Computed values

- orthorhombic Ca2LaNaSe4 in Cmmm, orthorhombic: PET-OMAD-S (machine-learned potential) mean atomic volume 26.5 Å³/atom
- monoclinic W2Ge3 in C2/m, monoclinic: GGA-PBEsol mean atomic volume 16.8 Å³/atom
- TiAuAl in P63/mmc, -0.75% biaxial strain in the (10-10) plane: r2SCAN meta-GGA mean atomic volume 16.1 Å³/atom
- Pb2S3 in P21/c, at 1 GPa: GGA-PBEsol mean atomic volume 24.4 Å³/atom
- tetragonal Ti2RuNiSb2 in I-42d, tetragonal: MACE-MPA-0 (machine-learned potential) mean atomic volume 18.4 Å³/atom
- ZnTe in P63/mmc, at 4 GPa: TM mean atomic volume 25.8 Å³/atom; vs lab value: ZnTe (F-43m) at ambient pressure: volume = 28.22 Å³/atom (diffraction)
- tetragonal V2WGe2 in P4/mbm, tetragonal: r²SCAN+SOC mean atomic volume 14.3 Å³/atom
- ZrSn2PtSe8 in P2/m: rev-vdW-DF2 mean atomic volume 25.3 Å³/atom
- InAlAs2 in P3m1, -3% biaxial strain in the (11-20) plane: HSE06 hybrid DFT mean atomic volume 24.6 Å³/atom
- rhombohedral BaBi2Sc2Se7 in R32, rhombohedral: GGA-PBEsol mean atomic volume 40.6 Å³/atom
- tetragonal Sr2ZrO2Se2 in I4/mmm, tetragonal: r2SCAN meta-GGA mean atomic volume 20.6 Å³/atom
- rhombohedral Ga6AlAsSb6 in R3m, rhombohedral: r2SCAN meta-GGA mean atomic volume 28.1 Å³/atom